Compound  Symmetry  Functional  Formation enthalpy [eV per atom]  lab value
Mg4Pt5Sn6  R3m  r2SCAN  -0.69  -
K4CdPu3O12  Im-3m  r2SCAN  -2.43  -
Na<sub>2</sub>Ca<sub>3</sub>PbO<sub>6</sub>  C2/m  r2SCAN  -2.33  -
Mo<sub>4</sub>Al  I4/m  r2SCAN  -0.12  -
tetragonal calcium dichloride  -  r2SCAN+rVV10  -2.79  CaCl2 (Pnnm): formation enthalpy -795.7 kJ/mol (298 K, experimental value from the JANAF tables)
La<sub>2</sub>YAu<sub>2</sub>  P4/mbm  r2SCAN  -0.72  -
CaMgIn<sub>4</sub>S<sub>8</sub>  R3m  r2SCAN  -1.09  -
NaTi<sub>8</sub>O<sub>13</sub>  P1  r2SCAN+U  -3.07  -
Au<sub>4</sub>Sb<sub>2</sub>Te<sub>3</sub>  C2/m  r2SCAN+rVV10  -0.02  -
Mn<sub>5</sub>W(PO<sub>4</sub>)<sub>6</sub>  P1  r2SCAN+U  -2.33  -
MnAuGa  P-6m2  r2SCAN  -0.24  -
Ta<sub>4</sub>Nb<sub>4</sub>Tc  I4/mmm  r2SCAN  -0.14  -
Ca8N  Fm-3m  r2SCAN  -0.25  -
RbLiBeTe<sub>2</sub>  I-4m2  r2SCAN+rVV10  -0.91  -
TiRuIr<sub>2</sub>  P4/mmm  r2SCAN  -0.61  -
Ba<sub>2</sub>YbCmO<sub>6</sub>  Fm-3m  r2SCAN  -2.99  -